Simulation summary

- RbCa₇W₇ReO₃₂ in P4̄, No. 81: r2SCANh ΔE_f -2.71 eV/atom
- BaPbO₂ in C2/c, No. 15, (111̄)-oriented surface: r2SCAN E_surf 0.34 J m-2
- HgIn14Ge6S28 in P-1, (001) surface: r2SCAN ionization potential (IP) 5.68 eV
- NbMoN3 in Cmcm: PBEsol ΔE_f -0.63 eV/atom
- Mn₇CrSi₁₆O₄₀ in P1, No. 1: r2SCAN+U bulk elastic modulus 141 GPa
- TeSe3O in P1: HSE06 N_v*K* (electrons, HSE06) 1.3, m_e* (HSE06, lightest direction) 0.98 mₑ, HSE06 conduction-band effective mass in the heavy-mass direction 4.18 mₑ, smallest HSE06 direct gap between the first and second conduction bands near the band edge 0.24 eV, assured HSE06 conduction-band complexity factor 1.2, assured electron density-of-states effective mass (HSE06) 1.85 mₑ
- Lu₃As₅O₁₂ in R3, No. 146, (213̄1)-oriented surface: r2SCAN E_surf 0.79 J m-2
- Zr₂O in P3̄m1, No. 164: r2SCAN density ρ 6.83 g/cm³, atomisation energy per atom 6.65 eV/atom, DOS(E_F) 0.279 per eV per atom
- BiRhSe in P2₁3, No. 198: r2SCAN+rVV10 net magnetic moment μ 0.00 μB/atom
- Co3Ni2Pd in C2/m, (10-1) surface: r2SCAN E_surf 1.97 J m-2
- spinel ZnFe₂O₄, ion: H, by: interstitial, directions: 3: a learned potential (on structures that it relaxed and DFT didn't) MLIP hydrogen interstitial migration energy for three-dimensional diffusion 0.43 eV
- LuScAl in P4mm, No. 99, point defect Nᵢ: r2SCAN N binding energy (one added atom) 3.87 eV, volume change on inserting one N atom -3.1 Å^3, total magnetic moment of the cell with one extra N atom relative to the pristine cell 2.84 Bohr magnetons
- W3MoS8 in P-6m2: HSE06+D3 volume 16.7 Å^3/atom
- tetragonal LaOF: r2SCAN ΔE_f -4.16 eV/atom; vs observed: LaOF (R-3m): formation enthalpy -1211 kJ/mol (powder, 298 K, oxide melt drop solution calorimetry)
- BaCoIrAs₂ in P4/nmm, No. 129: r2SCAN (remark: the magnetic order is undecided) largest local moment 0.79 Bohr magnetons, saturation magnetisation μ_0M_s 0.00 T, abs((N_↑ − N_↓)/(N_↑ + N_↓)) at E_F 0.00 %, E(lowest non-FM order) − E(FM) -1 meV per magnetic atom
- Pt₁₂Ge₅ in I4/m, No. 87, (110)-oriented surface: r2SCAN E_surf 1.15 J m-2
- Pa₄ZrN₅ in I4/m, No. 87, neutral point defect V_{N}, N-rich regime: PBEsol E_form 4.33 eV
- La₂Y₃TaWO₁₂ in C2, No. 5: r2SCAN volume 14.1 Å^3/atom
- Ba₈Hf₆O₁₉ in P4/mmm, No. 123: r2SCAN, for its lowest face E_surf 0.36 J m-2
- Pb₁₂Ti₁₁TcO₃₅F in Fmm2, No. 42: r2SCAN ΔE_f -2.46 eV/atom
- BaCuN in P42/mmc: r2SCAN+rVV10 bulk elastic modulus 83 GPa
- PbCd₇Cl₁₂F₆ in P312, No. 149, (0001)-oriented surface: HSE06, as a correction to r2SCAN+rVV10 HSE06-calculated ionization energy (IE) 8.94 eV, HSE06 electron affinity of the most stable surface 5.80 eV
- SrBi₃ in Pm3̄m, No. 221: r2SCAN+rVV10 net magnetic moment μ 0.00 μB/atom
- Sr₂CdIrO₆ in P2₁/c, No. 14: r2SCAN density ρ 7.05 g/cm³, formation energy ΔE_cp relative to the most competing phases -29 meV per atom, atomisation energy per atom 4.80 eV/atom
- V₁₄Mo₁₄O₇₆Te in P1, No. 1: HSE06 computed E_g^dir 1.51 eV, computed E_g (with SOC) 1.49 eV
- Cu₂Se in Pnma, No. 62, spin-unpolarized: r2SCAN volume 16.5 Å^3/atom; vs observed: Cu2Se (F-43m): volume 16.60 Å³/atom (diffraction)
- ScTi₂Si₆ in Cmcm, No. 63: r2SCAN volume 15.0 Å^3/atom
- Hf₄B₂AsTe in Pmma, No. 51: r2SCAN ΔE_f -0.89 eV/atom
- Ra₂CePtO₆ in Fm3̄m, No. 225: r2SCAN+U density ρ 9.49 g/cm³, formation energy ΔE_cp relative to the most competing phases -52 meV per atom
- MgCd₂BeTe₄ in I4̄, No. 82: r2SCAN+rVV10 ΔE_f -0.61 eV/atom
- KCuIn₂S₄ in R3m, No. 160, (101̄4)-oriented surface: r2SCAN+rVV10 E_surf 0.42 J m-2
- Co₃Ge₂ in R3̄m, No. 166: r2SCAN ΔE_f -0.03 eV/atom